First-principles data

Fe2As in P4/nmm | r²SCAN | electronic density of states near the Fermi level (within about 0.2 eV): 0.745 states/eV per atom | degree of spin polarisation around E_F: -30.42 % | maximum spin magnetic moment on a single atom: 2.747 μ_B [measured: ordered moment = 1.28 μB (for Fe, neutron diffraction)]
4H-SnS2 in P6_3mc, two-dimensional structure, layer number N = 1 | HSEsol | ionization potential (IP): 7.38 eV [measured: SnS2 (P-3m1): ionisation energy = 6.44 eV (single crystal, 300 K, slight surface contamination, possible band bending, XPS)]
Cs3BrI2(100) surface in Cmmm, 6.3 Å thick | PBE+D3(BJ) | CBM depth below vacuum: 0.75 eV
ZnS in P4_2/mnm | PBE+D3(BJ) (remark: doubtful: it includes the strain energy of another functional's geometry) | formation energy from the elements: -0.83 eV per atom [measured: ZnS (zincblende, F-43m): formation enthalpy = -206 kJ/mol (298.15 K)]